According to HSEsol, a film with its surfaces parallel to the (11-20) planes of Bi (thickness ≈ 14 Å, Sn substituted for the outermost Bi) (remark: doubtful: this k-mesh is coarse for a metal) has a work function of 4.16 eV.

According to rev-vdW-DF2, Br substituting for Te (next to 2 Pt and 1 Zr) in ZrPtS2Te2 (Pm) (1 in 8) has a density of states within about 0.4 eV of the Fermi level of 0.287 states/eV per atom.

According to SevenNet-0 (machine-learned potential), Fe2Ni9Pt (No. 164) has a bulk modulus of 209 GPa.

According to SCAN, HfS2 (I-42d) has a calculated widest gap near the Fermi level of 2.610 eV and a calculated gap between filled and empty levels of 2.610 eV. Measurements on HfS2 (P-3m1) find a band gap of 1.96 eV (n-type).

According to GGA-PBEsol, TiTaCo6 (P4/mmm) has a lattice constant a of 3.558 Å, a lattice constant c of 7.101 Å, a density of 10.76 g/cm³, a mean distance to the nearest neighbour of 2.498 Å and a mean distance from Ta to its 12 nearest neighbours of 2.529 Å.

At the GGA-PBE level, the (111) surface plane of Ag3Ta (No. 221) (slab thickness = 9.6 Å) shows a work function of 4.36 eV.

At the GGA-PBE level, the (100) surface of ZrCuSi2 (P4/nmm) (5.5 Å film) (remark: doubtful: it includes the strain energy of another functional's geometry) shows a surface energy of 1.90 J/m2.

At the r²SCAN level, Mn substituting for Fe (12-fold site) in Fe2As (P4/nmm) (1 in 16) shows a substitution energy of -0.16 eV.

According to WC, the (0001) surface plane of Sm (No. 166) (slab thickness = 6.1 Å) (remark: doubtful) has a net moment of 6.54 μB/atom.

At the MACE-MPA-0 (machine-learned potential) level, C2Ge5Si3 (No. 160) shows a volume of 17.7 Å³/atom.

According to GGA-PBE, a neutral missing carbon atom in wurtzite CSi (+1.5% biaxial (0001) strain, 36-atom supercell, C-rich conditions) has a defect formation energy of 4.76 eV.

According to GGA-PBE, a neutral missing phosphorus atom (site 6 of 6) in AlIn5P6 (No. 6) (24-atom supercell) has a mean outward shift of the defect site's first shell of neighbours of -0.113 Å and a largest shift of a host atom of 0.513 Å.

At the PET-OMAD-S (machine-learned potential) level, the (11-20) surface plane of AuSbTe2 (No. 160) (slab thickness = 4.1 Å) shows a surface energy of 0.40 J/m2.

At the r²SCAN level, the (100) surface plane of AlN5Sc4 (No. 12) (slab thickness = 9.0 Å) shows a work function of 3.26 eV.

At the GGA-PBE level, Ga2AlAs3 (Cm) (under -1.6% of biaxial strain in the (10-10) plane ({211} on the underlying cubic axes)) shows a lattice constant a of 7.094 Å, a lattice constant b of 4.006 Å and a lattice constant c of 9.808 Å.

According to PET-MAD-S 1.6 (machine-learned potential), AlAs4Ga2In (No. 6) has an energy of mixing from InGaAs2 and AlGaAs2 in the P3m1 structure of 1.369 meV/atom.

At the r²SCAN+rVV10 level, a nanosheet of Se2V (No. 164) (2-layer slab) shows a density of states within about 0.2 eV of the Fermi level of 0.782 states/eV per atom.

At the GGA-PBEsol level, the (100) surface plane of HfNTi (No. 65) (slab thickness = 7.0 Å) shows a surface energy of 2.30 J/m2.

At the EAM (force field) level, Pb8PdPt (No. 21) shows a highest zone-centre vibration of the computed cell of 115.9 cm⁻¹ and an energy of mixing from PtPb4 and PdPb4 in the Ccce structure of 0.112 meV/atom.

According to GGA-PBE, I substituting for S (next to 4 Cd) in Cd3Hg2S3Se2 (R3m) (1 in 12) has a calculated gap between filled and empty levels of 0.000 eV.

At the PET-MAD-S 1.6 (machine-learned potential) level, Be2CsF8Na2Rb (No. 143) shows a volume of 16.9 Å³/atom.

According to rSCAN, P substituting for Te in a sheet of CuTe (25% P) (remark: doubtful) has a work function of 4.82 eV.

At the GGA-PBE level, AsIn4O10P (No. 1) shows a volume of 13.5 Å³/atom.

According to GGA-PBEsol, the (110) surface plane of In3K (No. 225) (slab thickness = 5.4 Å) has a surface energy of 0.17 J/m2.

According to DFT-LDA, Al2S4Zn (No. 227) has a volume of 17.6 Å³/atom. When it is measured, the volume is 17.88 Å³/atom (diffraction).

At the r²SCAN level, the (010) surface plane of Pd3Rb2Se4 (No. 70) (slab thickness = 11.1 Å) shows a surface energy of 0.78 J/m2.

According to GGA-PBEsol, Ba4InScSe10Y2 (No. 8) has a volume of 28.5 Å³/atom.

According to DFT-LDA, Cd2GeLi4O8Si (No. 6) has an energy of mixing from Li2CdGeO4 and Li2CdSiO4 in the Pmn21 structure of 1.813 meV/atom.

At the GGA-PBE level, Al4TaTi (No. 38) shows a lattice constant a of 4.002 Å, a lattice constant b of 3.931 Å, a lattice constant c of 12.25 Å, a density of 5.804 g/cm³, a mean distance to the nearest neighbour of 2.729 Å and a shortest distance between two atoms of 2.717 Å.

According to mBJ, As5Ga4In2Sb (No. 8) has a calculated widest gap near the Fermi level of 0.396 eV and a calculated gap between filled and empty levels of 0.396 eV.

At the HSE03 level, O7P2Ti (No. 4) shows a calculated band gap of 4.17 eV.

At the HSE06@PBE level, the (11-20) surface plane of S2TlY (No. 166) (slab thickness = 4.0 Å) shows a calculated smallest direct gap of 3.366 eV.